Na<sub>4</sub>Sn<sub>2</sub>Se<sub>3</sub>STe<sub>2</sub> [No. 1] by r2SCAN → VRH shear modulus G 5.82 GPa, Young's modulus (Voigt–Reuss–Hill average) 15.97 GPa, polycrystalline Poisson's ratio ν (Hill average) 0.372, speed of sound (longitudinal, polycrystalline) 2.872 km/s, transverse wave speed c<sub>T</sub> in a polycrystalline solid 1.295 km/s
NbCo4Ag [F-43m] by PBEsol → average volume per atom 12.2 Å³ per atom
HfPdGa [No. 187] by HSE06 → average volume per atom 17.1 Å³ per atom; vs observed: HfPdGa (P-62c): volume 16.99 Å³/atom (293 K, diffraction)
CsCuC<sub>2</sub> [No. 131] by r2SCAN+D3(BJ) → ε<sub>s</sub> 6.8
CuAu-ordered InGaP2 [P-4m2] by r2SCAN → lattice parameter a 4.001 Å, lattice parameter c 5.713 Å, ρ<sub>calc</sub> 4.475 g/cm3, mean nearest-neighbour distance 2.425 Å, smallest first-neighbour distance of gallium 2.390 Å, longest Ga bond length in the first coordination shell 2.390 Å
NbNi<sub>2</sub> [No. 71] by PBEsol → ΔE<sub>f</sub> -0.26 eV per atom
ScGaO<sub>2</sub>Se [No. 99] by r2SCAN → relative permittivity ε<sub>r</sub> (electronic contribution, averaged over directions) 5.623, n<sub>avg</sub> (long-wavelength limit, mean over directions) 2.371
AuAlSe<sub>2</sub> [No. 166] by r2SCAN → lowest optical phonon frequency at Γ (imaginary shown as negative) 65.44 cm-1, relative permittivity ε<sub>r</sub> (electronic contribution, averaged over directions) 7.586, n<sub>avg</sub> (long-wavelength limit, mean over directions) 2.754, linear birefringence (e-ray index minus o-ray index) 0.501